DFT results

Task: estimate the DFT-PBE result for a film with its surfaces parallel to the (100) planes of nickel monosilicide (≈8 Å thick, Si → Al substitution at the outermost Si sites).
Answer: nearest-neighbor distance averaged over all atoms 2.304 angstrom, thickness between the outermost atoms 6.882 angstrom and minimum distance d_min from a substitution site to any atom in the rest of the slab 2.358 angstrom

Measurements on BaTiO3 (Amm2) find a = 3.983, b = 5.675, c = 5.695 Å (diffraction, on the paper's own axes).
Task: estimate the DFT-PBE result for orthorhombic barium titanate.
Answer: lattice parameter a 3.977 angstrom, length of lattice vector b 5.798 angstrom and cell parameter along the c axis 5.850 angstrom

Task: estimate the DFT-PBEsol result for a sheet of Ta2MoWS8.
Answer: work function 5.91 eV

Task: estimate the r2SCAN+rVV10 result for As2SeS2 [Cm, no. 8].
Answer: volume per atom 22.4 Å³/atom

Q: What does DFT-PBE give for GeSi2N4 [Pm, no. 6]?
A: The calculated widest gap in the density of states around E_F is 3.495 eV and the calculated energy gap between occupied and unoccupied states is 3.495 eV.

Task: estimate the WC result for an AlBN2(11-20) slab [P3m1, no. 156] (5.7 Å slab).
Answer: ionization potential 5.13 eV

Task: estimate the PET-OMAD-S (machine-learned potential) result for Ta10NbV [C2/m].
Answer: K_0 173 GPa

Q: What does DFT-PBE give for a L12 PdNi3(111) slab (4.2 Å slab)?
A: The work function is 5.05 eV.

Q: What does rVV10 give for a sheet of CoC2N2S2 [C2/m] (1 layer)?
A: The electron affinity (EA) is 4.88 eV.

Q: What does DFT-PBEsol give for a neutral v_Cd center (site 7 of 8) in Cd8Se7Te [P1, no. 1] (32-atom cell, μ_i = μ_i(pure element)) (remark: doubtful: it includes the strain energy of another functional's geometry)?
A: The ΔE_f is 3.53 eV.

Task: estimate the PET-OMat-S (machine-learned potential) result for HgZn3S2Se2 [Amm2].
Answer: E_f -0.58 eV/atom

Task: estimate the DFT-r2SCAN result for a neutral C interstitial in ZrTiSiGe [Pm] (32-atom cell, from the pure elements) (remark: doubtful: it includes the strain energy of another functional's geometry).
Answer: ΔE_f 1.85 eV

Task: estimate the DFT (LDA) result for a freestanding sheet of 3R-molybdenum diselenide (thickness 1 layer).
Answer: electron affinity (EA) 3.94 eV

Task: estimate the MS2 result for B substituting for N (next to 4 Nb and 2 Ti) in TiNbCN [I-4m2] (25% B).
Answer: near-Fermi-level density of states (DOS, window half-width ≈ 0.4 eV) 0.315 states/eV per atom

Q: What does SevenNet-l3i5 (machine-learned potential) give for TiGeSi2N4O2 [P1]?
A: The E_f is -1.41 eV/atom.

In experiments on BN (cubic, F-43m), the electron affinity is -0.3 eV.
Q: What does HSE06@PBE give for a w-boron nitride(11-20) slab [P63mc, no. 186] (6.4 Å slab)?
A: The electron affinity (EA) is 2.30 eV.

Q: What does DFT-PBE give for a RuBiO3(11-20) slab [R3c, no. 161] (11.6 Å slab)?
A: The E_surf is 0.82 J/m^2.

Q: What does rSCAN give for Si2GeO6 [C2, no. 5] (remark: doubtful: it includes the strain energy of another functional's geometry)?
A: The ΔE_mix vs. P3221 SiO2 and P3221 GeO2 is 10.21 meV per atom.

Q: What does PBE0@PBE give for a neutral H_i center in PdLiO6Cl [P312, no. 149] (supercell of 27 atoms) (remark: doubtful)?
A: The calculated widest gap in the density of states around E_F is 1.903 eV.

Q: What does PBE+D4 give for K2SeS2 [Cmc21, no. 36] (remark: doubtful: it includes the strain energy of another functional's geometry)?
A: The E_f is -0.85 eV/atom.

Task: estimate the DFT-PBEsol result for a CaBaF4(11-20) slab [R-3m, no. 166] (4.1 Å slab).
Answer: electron affinity (EA) 0.99 eV

Q: What does DFT-PBE give for an Al2InPAs2(100) slab [Imm2, no. 44] (6.1 Å slab)?
A: The E_surf is 0.71 J/m^2.

Task: estimate the DFT (LDA) result for the (100) surface of AgCuS [Cmcm] (3.9 Å film).
Answer: electron affinity (EA) 3.28 eV

As measured, bulk AgGaSe2 (I-42d) has a band gap of 1.76 eV (single crystal, 295 K, optical absorption edge).
Q: What does HSE06@PBE give for the (110) surface of chalcopyrite AgGaSe2 [I-42d] (6.4 Å film)?
A: The calculated E_g (direct) is 2.466 eV.